At the DFT (r2SCAN) level, Mg2CdZn3O6 (space group Cm) (-0.75% uniaxial strain along [001]) shows a wavenumber of the lowest-lying optical phonon at the Brillouin zone centre (negative if imaginary) of 61.78 cm⁻¹, a direction-averaged optical dielectric constant of 3.876 and a direction-averaged n(0) of 1.969.
According to PET-OMat-S (machine-learned potential), 4H-germanium ((0001) plane strained biaxially by +2.4%) has a wavenumber of the lowest-lying optical phonon at the Brillouin zone centre (negative if imaginary) of 47.76 cm⁻¹.
According to DFT (r2SCAN), Pt6GeSi2 (space group P-62m) (remark: doubtful: it includes the strain energy of another functional's geometry) has a formation energy of -0.53 eV atom⁻¹.
According to RPBE+D4, Mg2ZnO3 (space group P-3m1) (-2.4% uniaxial strain along [0001]) has a V/N of 9.5 Å³ per atom.
At the DFT-LDA level, Al2In2N3P (space group Pmm2) shows a theoretical energy gap of 0.00 eV.
At the DFT-LDA level, B2 ScMg (under uniaxial strain of -2% in the [110] direction) shows a wavenumber of the lowest-lying optical phonon at the Brillouin zone centre (negative if imaginary) of 272.9 cm⁻¹.
At the MACE-MPA-0 (machine-learned potential) level, WNbCN (space group P3m1) ((0001) plane strained biaxially by +2.25%) shows a V/N of 10.9 Å³ per atom.
At the DFT (PBE) level, SnSi5C2Ge4 (space group Cm) (under uniaxial strain of +2.4% in the [100] direction) shows a maximum distance from C to its first-shell neighbors of 2.277 angstrom and a mean transverse strain ε_trans of -0.603 %.
According to DFT (PBEsol), Ga4Al4P7Sb (space group Pm) has a hole effective mass (harmonic mean over directions) of 0.231 m₀.
According to DFT (PBE), Ru7Nb5TaTi (space group Amm2) (under uniaxial strain of +1% in the [100] direction) has a D(E) averaged from about 0.4 eV below to about 0.4 eV above E_F of 0.868 states/eV per atom, a ΔE vs. the undeformed cell of 1.440 meV/atom and a uniaxial stress σ (positive in tension) of 2.620 GPa.
According to DFT (PBEsol), Ca2Cd2AlAs (space group P-6) (-0.5% biaxial strain in the (0001) plane) has a D(E) averaged from about 0.4 eV below to about 0.4 eV above E_F of 0.283 states/eV per atom, a ΔE vs. the undeformed cell of 0.369 meV/atom and an avg. in-plane stress (+ = tension) of -0.399 GPa.
According to rSCAN, delta′-NbN (space group P63/mmc) has a D(E) averaged from about 0.2 eV below to about 0.2 eV above E_F of 0.285 states/eV per atom.
At the SevenNet-0 (machine-learned potential) level, Ga2PAs (space group P3m1) (remark: without LO-TO splitting) shows a top zone-centre optical mode of 334 cm⁻¹.
At the DFT (PBEsol) level, WTaN2 (space group P-6m2) shows a V/N of 10.3 Å³ per atom.
As measured, MgTi2O5 (Cmcm) has a formation enthalpy of -2509.3 kJ/mol (298 K, solution calorimetry). According to LAK, karrooite (MgTi2O5) (space group Cmcm) has a formation energy of -3.35 eV atom⁻¹.
At the DFT (PBEsol) level, GaAlSc2N4 (space group P3m1) shows a V/N of 12.5 Å³ per atom.
Experiment gives unstrained ZrO2 (tetragonal, P42/nmc) a band gap of 5.8 eV. According to LAK, ZrO2 (space group P42/nmc) (+1% uniaxial strain along [001]) has a theoretical energy gap of 4.77 eV.
At the DFT (PBEsol) level, Mn2BaP2 (space group I4/mmm) shows a net magnetic moment μ of 0.55 Bohr magnetons per atom.
According to DFT (PBE), G-phase Ni16Mn6Ge7 has a formation energy of -0.21 eV atom⁻¹.
According to DFT (r2SCAN), InAgI2 (space group I4/mcm) ((110) plane strained biaxially by -1%) has a strain perpendicular to the (110) plane of 0.878 %.
At the DFT-LDA level, Hf4CN3 (space group Pm-3m) ((001) plane strained biaxially by +0.5%) shows a D(E) averaged from about 0.2 eV below to about 0.2 eV above E_F of 0.274 states/eV per atom.
In the lab, unstrained CuAlCl4 (P-42c) shows an optical gap of 4.3 eV (powder, diffuse reflectance edge). According to hybrid DFT (HSE06), α-cuprous aluminum tetrachloride ([001]–[110] shear strain: +4.5%) has a theoretical E_g (direct) of 4.635 eV.
According to DFT (PBE), DyCaSrSbO6 (space group F-43m) has a lattice parameter along the a axis of 8.367 angstrom, a density ρ of 5.760 g/cm³ and an average nearest-neighbor distance ⟨d_NN⟩ of 2.204 angstrom.
According to MACE-MPA-0 (machine-learned potential), Mg6S4SeTe (space group P3m1) has a formation energy of -1.27 eV atom⁻¹.